AlCo₃YSi (space group P6₃/mmc, No. 194); GGA-PBE (remark: doubtful); electronic DOS in a window of about ±0.4 eV centered on the Fermi energy 0.815 states/eV per atom
FeLaSi (space group P4/nmm, No. 129), -1.5% strain applied along the [001] axis; GGA-PBEsol; mean atomic volume 19.0 Å3/atom
AlCrNbC (space group P-6m2, No. 187), under biaxial strain of +0.8% in the (11-20) plane; PET-OMAD-S (machine-learned potential); strain-induced change in total energy 1.683 meV atom⁻¹; average in-plane stress (tensile positive) 2.615 GPa
La2TiMnO6 (space group P4/mmm); r²SCAN (remark: doubtful: it includes the strain energy of another functional's geometry); E_form -3.27 eV per atom
Sr2ZrRuO6 (space group I4/m), +1.2% uniaxial strain along [100]; rev-vdW-DF2; net spin moment 0.20 Bohr magnetons per atom
MnSe (space group I-4m2, No. 119); GGA-PBE; mean atomic volume 24.5 Å3/atom [measured: MnSe (P63mc): volume 24.70 Å³/atom (diffraction)]
Cd₂SiGeAs₄ (space group I-4, No. 82); PET-OMat-S (machine-learned potential); mean atomic volume 25.6 Å3/atom
Ga₃YO₆ (space group R3, No. 146), -3% biaxial strain parallel to (0001), zero out-of-plane strain; r²SCAN+D3(BJ)-ATM; computed direct gap Eg,dir 4.555 eV
SnSeClI (space group Cm, No. 8); PBE+D3(BJ); lattice constant a 14.32 angstrom; unit-cell parameter b 3.942 angstrom; c 18.52 angstrom; theoretical density 4.625 g/cm^3; average nearest-neighbor distance 2.749 angstrom; interaxial angle β in the conventional cell 98.40 deg
Al2SeS (space group P-6m2), +2.4% biaxial strain in the (0001) plane; GW (G₀W₀@PBE); computed E_gap 1.99 eV
CdC₂Se₂ (space group Pc, No. 7); RPBE (remark: doubtful: it includes the strain energy of another functional's geometry); E_form 0.96 eV per atom
wurtzite GaP; GFN1-xTB (tight binding); C44 32.17 GPa; VRH Poisson's ratio 0.262; calculated Vickers hardness (empirical relation) 5.910 GPa; longitudinal sound velocity vl (polycrystalline) 5.717 km/s; S-wave velocity of the polycrystalline material 3.248 km/s; θD from the mean sound velocity 380.6 K [measured: GaP (F-43m): Knoop hardness 9.45 GPa (25 g load, varies by ±1550 MPa with indenter orientation), longitudinal speed of sound 6.32 km/s (298 K), transverse speed of sound 3.75 km/s; GaP (sphalerite, F-43m): Debye temperature 446 K; GaP (zincblende, F-43m): Poisson's ratio 0.307]
alpha-NaS (space group P-62m); GGA-PBE; hole effective mass (harmonic mean over directions) 1.058 m_0
WTaS₄, freestanding sheet; GGA-PBEsol; lattice constant a 3.231 angstrom; unit-cell parameter b 5.612 angstrom; average nearest-neighbor distance 2.414 angstrom; geometric thickness (center to center of the outermost atoms) 3.121 angstrom; shortest S–neighbor distance in the first coordination shell 2.408 angstrom; distance from sulfur to the furthest atom in its first coordination sphere 2.455 angstrom
CdZnO2 (space group P3m1), -1.5% biaxial strain in the (0001) plane; DFT-LDA; mean atomic volume 13.3 Å3/atom
SnGeTe2, sheet; PBE0@PBE; CBM depth below vacuum 3.30 eV
AlGaO₃ (space group R3, No. 146); HSE06@PBE; computed direct gap Eg,dir 5.426 eV [measured: AlGaO3 (alloy, R-3c): band gap 6.45 eV (film, XPS energy-loss onset)]
TiNbSr₂O₆ (space group I4/m, No. 87); GGA-PBEsol; mean atomic volume 12.3 Å3/atom
CdSi2 (space group R-3m); GGA-PBE (remark: doubtful: it includes the strain energy of another functional's geometry); E_form 0.29 eV per atom
Sn₂ZnMgO₆ (space group R3, No. 146); BLYP; E_form -1.79 eV per atom
Cr₁₃Lu₃B₂ (space group P6/mmm, No. 191); GGA-PBE; net spin moment 0.00 Bohr magnetons per atom
InGa2AlO6 (space group R3); r²SCAN; C13 119.3 GPa; C33 333.9 GPa; C44 86.13 GPa; VRH Poisson's ratio 0.298; longitudinal sound velocity vl (polycrystalline) 7.459 km/s; S-wave velocity of the polycrystalline material 4.004 km/s
Cd₆SnSeTe₆ (space group Cm, No. 8); GGA-PBE; mean atomic volume 29.2 Å3/atom
Nb₂TaC₃ (space group P-3m1, No. 164); GGA-PBE; mean atomic volume 11.3 Å3/atom
SnSi₅C₆ (space group Cm, No. 8); GFN1-xTB (tight binding); longitudinal sound velocity vl (polycrystalline) 9.459 km/s; S-wave velocity of the polycrystalline material 5.492 km/s; θD from the mean sound velocity 801.7 K
ZnMnO₃ (space group R32, No. 155), under biaxial strain of +1.5% in the (0001) plane; GGA-PBEsol; lattice constant a 5.074 angstrom; c 13.05 angstrom; theoretical density 5.762 g/cm^3; average nearest-neighbor distance 1.919 angstrom; shortest Zn–neighbor distance in the first coordination shell 1.989 angstrom; distance from zinc to the furthest atom in its first coordination sphere 2.243 angstrom
Cd3PbSe4 (space group Amm2), on the lattice of Cd3PbS4; PBEsol+D3(BJ) (remark: doubtful: a control may not isolate what it is meant to, or may not be quite as described); computed E_gap 0.00 eV
Ba2MnS3 (space group P-6); SevenNet-0 (machine-learned potential) (remark: doubtful: it relaxed to a cell whose proportions differ from the given one's by over 8%); shear modulus (VRH average) 7.97 GPa; polycrystalline Young's modulus (Hill) 21.62 GPa; C11 42.82 GPa; C12 31.70 GPa; C13 9.93 GPa; C33 42.35 GPa
Ag2PbGeTe4 (space group Ama2), -2.4% biaxial strain in the (001) plane; TPSS; mean atomic volume 30.5 Å3/atom
Ag₃Rh₃Sb₂ (space group P4mm, No. 99); MACE-MPA-0 (machine-learned potential); E_form -0.09 eV per atom
Sc6Y2CN (space group Fm-3m); GGA-PBE; E_form -0.32 eV per atom
FeLiP (space group P4/nmm, No. 129), +1.5% strain applied along the [001] axis; GGA-PBEsol; electronic DOS in a window of about ±0.2 eV centered on the Fermi energy 0.521 states/eV per atom; strain-induced change in total energy 0.907 meV atom⁻¹; σ (uniaxial, tension positive) 1.533 GPa